B2 FeSi, +1% isotropic strain within the (110) plane by LDA -> volume 10.2 Å³ per atom
ZrTiZn4 in F-43m, +2.25% biaxial strain in the (001) plane by rVV10 -> density of states within about 0.2 eV of the Fermi level 0.708 states/eV per atom, spin polarisation near the Fermi level -23.16 %, largest spin moment on one atom 1.023 μB
trigonal Al2BP3 in P3m1, uniaxial strain ∥ [0001]: +1% by PET-OMat-S (machine-learned potential) -> volume 17.9 Å³ per atom
tetragonal PdNiRh4La2B2 in I4/mmm by r2SCAN -> density of states within about 0.4 eV of the Fermi level 0.225 states/eV per atom, highest zone-centre vibration of the computed cell 575.7 cm⁻¹, energy of mixing from LaRh2NiB and LaRh2PdB in the P4/mmm structure -0.608 meV/atom
orthorhombic BeCaBaSb2 in Cmc21, at 1.5 GPa by PBEsol -> lowest optical phonon at the zone centre (negative if imaginary) 54.29 cm⁻¹
tetragonal AlMn3Cr2 in P4/mmm, +3% isotropic strain within the (001) plane by revTPSS -> calculated band gap 0.00 eV
monoclinic SnSi3Ge6 in Cm, +3.38% shear deformation between [010] and [100] by HSE06 -> mean distance to the nearest neighbour 2.420 Å, shortest distance from Si to its first shell of neighbours 2.398 Å, longest distance from Si to its first shell of neighbours 2.583 Å
Al7P5Sb2 in R3m by PBEsol -> lowest optical phonon at the zone centre (negative if imaginary) 35.24 cm⁻¹
CdZn4SeTe4 in R3m, +2.4% biaxial strain in the (10-10) plane by PET-MAD-S 1.6 (machine-learned potential) (remark: without LO-TO splitting) -> highest zone-center phonon frequency 211 cm⁻¹
cubic In2PtPd in Fm-3m, constrained to the PdNiIn2 lattice by PBEsol -> calculated band gap 0.00 eV
orthorhombic HgCu2GeS2Se2 in Fmm2 by PBEsol -> lowest optical phonon at the zone centre (negative if imaginary) 35.00 cm⁻¹, mean lattice thermal conductivity at 300 K 1.907 W/(m K), mean lattice thermal conductivity at 300 K with a single isotope of each element 1.917 W/(m K)
tetragonal AlScBa in P4/nmm by PBEsol -> volume 31.6 Å³ per atom
L11 PdPt by optB88-vdW -> density of states within about 0.2 eV of the Fermi level 2.010 states/eV per atom, mean Fermi velocity 3.289 10⁵ m/s
tetragonal GePb4C4Sn in I-4 by mBEEF -> calculated band gap 0.00 eV
Mg4STe3 in Pmn21 by PET-OMat-S (machine-learned potential) -> bulk modulus 39 GPa
LiNaGa2S4 in I-4 by TM -> volume 21.1 Å³ per atom
orthorhombic V2CuLiMg2O8 in Amm2 by LDA -> mean electron effective mass 3.57 electron masses
tetragonal YB2C2 in P4/mbm, constrained to the LaB2C2 lattice by optB88-vdW -> calculated band gap 0.00 eV [experiment: unstrained YB2C2 (P4/mbm): band gap = 0 eV (a metal, no gap)]
cubic HgSrKAs in F-43m by LDA (remark: doubtful) -> mean electron effective mass 0.18 electron masses
tetragonal Ag2SrTe2 in I4/mmm by PBEsol -> bulk modulus 50 GPa
Ga4BP4Sb in R3m, at 9 GPa by r2SCAN (remark: without LO-TO splitting) -> highest zone-center phonon frequency 615 cm⁻¹
wurtzite BP in P63mc by MS2 -> formation energy -0.52 eV per atom [experiment: BP (cubic, F-43m): formation enthalpy = -29 kcal/mol (295 K, from violet phosphorus)]
trigonal Ga2Ag2LaSr in P-3m1, uniaxial strain ∥ [11-20]: +1.2% by PBEsol -> density of states within about 0.2 eV of the Fermi level 0.834 states/eV per atom, energy relative to the unstrained cell 0.573 meV/atom, uniaxial stress, positive in tension 0.764 GPa
InGa5As3Sb3 in P3m1, +2.4% biaxial strain in the (0001) plane by r2SCAN -> energy relative to the unstrained cell 11.82 meV/atom, mean in-plane stress, positive in tension 2.827 GPa
trigonal Sn2Ti3S5Se5 in P3m1, at 2 GPa by r²SCAN+D3(BJ) (remark: without LO-TO splitting) -> highest zone-center phonon frequency 365 cm⁻¹
orthorhombic VTi2Si2Ge in Cmmm by PBEsol -> formation energy -0.50 eV per atom
tetragonal Ga2Cu4Y in I4/mmm by r2SCAN -> formation energy -0.29 eV per atom
hexagonal AlMo4SiN2 in P-6m2, constrained to the Ti4AlSiN2 lattice by rev-vdW-DF2 -> calculated band gap 0.00 eV
rhombohedral Sr2OS in R-3m by PBEsol (remark: doubtful: two programs disagree under PBEsol) -> formation energy -2.41 eV per atom
ferroelectric LiNbO3 in R3c, -2% biaxial strain in the (0001) plane by HSE06+BSE -> binding energy of the lowest direct exciton 0.679 eV, energy of the lowest bright exciton 4.624 eV, refractive index at 589 nm with excitons 2.370 [experiment: unstrained LiNbO3 (R3c): refractive index = 2.2 (average index)]
tetragonal Al2Rh3Fe in P4/mmm, uniaxial strain ∥ [100]: -3% by PBEsol (remark: without LO-TO splitting) -> highest zone-center phonon frequency 385 cm⁻¹
AlGaSb2 in P3m1, 3 + 3 superlattice by r2SCAN -> volume 29.1 Å³ per atom